DFT results

We ran PBEsol on AlFS2Sn (space group P4/mmm) and found that its density is 4.544 g/cm³, its mean distance to the nearest neighbour is 2.293 Å, its lattice constant a is 4.752 Å, its lattice constant c is 3.703 Å and its mean distance from the Sn site to its 22 nearest neighbours is 3.438 Å.
When palladium (space group Fd-3m) is calculated with PBE, the density is 10.88 g/cm³, the mean distance to the nearest neighbour is 2.731 Å, the lattice constant a is 7.304 Å and the mean distance from the Pd site to its first shell of neighbours is 2.856 Å. When Pd (Fm-3m) is measured, the density is 12 g/cm³ (at STP).
We ran r2SCAN on CsCl-type LaZn (space group Pm-3m) and found that its density is 6.408 g/cm³, its mean distance to the nearest neighbour is 3.252 Å, its lattice constant a is 3.755 Å and its mean distance from the Zn site to its 8 nearest neighbours is 3.252 Å. In experiments on it, a = 3.75 Å (B2 (CsCl type)).
When D022 zirconium trialuminide is calculated with PBEsol, the density is 4.133 g/cm³, the mean distance to the nearest neighbour is 2.780 Å, the lattice constant a is 3.931 Å, the lattice constant c is 8.953 Å and the mean distance from the Al site to its 12 nearest neighbours is 2.912 Å. When ZrAl3 (tetragonal, I4/mmm) is measured, the density is 4.1 g/cm³.
When bcc indium is calculated with PBE, the density is 6.856 g/cm³, the mean distance to the nearest neighbour is 3.306 Å, the lattice constant a is 3.817 Å and the mean distance from the In site to its 8 nearest neighbours is 3.306 Å. In the lab, In (face-centred tetragonal, I4/mmm) shows a density of 7.3 g/cm³ (293 K).
When cadmium tin arsenide (space group R-3m) is calculated with PBEsol, the density is 7.082 g/cm³, the mean distance to the nearest neighbour is 2.816 Å, the lattice constant a is 3.972 Å, the lattice constant c is 19.61 Å and the shortest distance from Sn to another atom is 2.817 Å. Experimentally, CdSnAs2 (chalcopyrite, I-42d) has a density of 5.72 g/cm³.
We ran r2SCAN on MgAl2 (space group Cmmm) and found that its density is 2.440 g/cm³, its mean distance to the nearest neighbour is 2.894 Å, its lattice constant a is 4.146 Å, its lattice constant b is 12.46 Å and its lattice constant c is 4.126 Å.
We ran r2SCAN on Cd3S4Zn (space group P3m1) and found that its density is 4.595 g/cm³, its mean distance to the nearest neighbour is 2.465 Å, its lattice constant a is 4.066 Å, its lattice constant c is 13.40 Å and its mean distance from the Cd site to its 4 nearest neighbours is 2.529 Å.
We ran PBE on Al4CoTa (space group R-3m) and found that its density is 5.722 g/cm³, its mean distance to the nearest neighbour is 2.508 Å, its lattice constant a is 3.630 Å and its mean distance from the Ta site to its 6 nearest neighbours is 2.751 Å.
When hafnium oxide (space group P4_2/nmc) is calculated with PBE, the density is 10.29 g/cm³, the mean distance to the nearest neighbour is 2.081 Å, the lattice constant a is 3.605 Å, the lattice constant c is 5.229 Å and the shortest distance from Hf to another atom is 2.081 Å. When HfO2 (phase not stated) is measured, the density is 10.2 g/cm³.
When AlBP2 (space group C2/m) is calculated with rev-vdW-DF2, the density is 2.738 g/cm³, the mean distance to the nearest neighbour is 2.036 Å, the lattice constant a is 24.09 Å, the lattice constant b is 3.378 Å, the lattice constant c is 6.026 Å and the β of the conventional cell is 99.33 °.
When CdCu2MgO4 (space group P3m1) is calculated with PBEsol, the density is 5.666 g/cm³, the mean distance to the nearest neighbour is 1.996 Å, the lattice constant a is 3.503 Å, the lattice constant c is 9.039 Å and the mean distance from the Cu site to its 4 nearest neighbours is 2.019 Å.
We ran PBEsol on B4C4CaHf (space group P4/m) and found that its density is 5.535 g/cm³, its mean distance to the nearest neighbour is 1.724 Å, its lattice constant a is 5.300 Å, its lattice constant c is 3.309 Å and its mean distance from the Hf site to its 16 nearest neighbours is 2.595 Å.
When Ba2BiO6Ta (space group P4/mmm) is calculated with PBEsol, the density is 8.079 g/cm³, the mean distance to the nearest neighbour is 2.246 Å, the lattice constant a is 4.268 Å, the lattice constant c is 8.581 Å and the mean distance from the Bi site to its 6 nearest neighbours is 2.212 Å.
We ran r2SCAN on ilmenite-type LiAsO3 (space group R-3) and found that its density is 4.543 g/cm³, its mean distance to the nearest neighbour is 1.855 Å, its lattice constant a is 4.815 Å, its lattice constant c is 14.19 Å and its mean distance from the As site to its 6 nearest neighbours is 1.838 Å. Measurements on LiAsO3 (R-3) find a = 4.808, c = 14.21 Å (diffraction). Measurements on LiAsO3 (C2/c) find a density of 3.66 g/cm³ (single crystal, pycnometry).
When F6LaLu (space group P2/m) is calculated with PBEsol, the density is 5.701 g/cm³, the mean distance to the nearest neighbour is 2.261 Å, the lattice constant a is 4.462 Å, the lattice constant b is 4.014 Å, the lattice constant c is 6.959 Å and the β of the conventional cell is 90.39 °.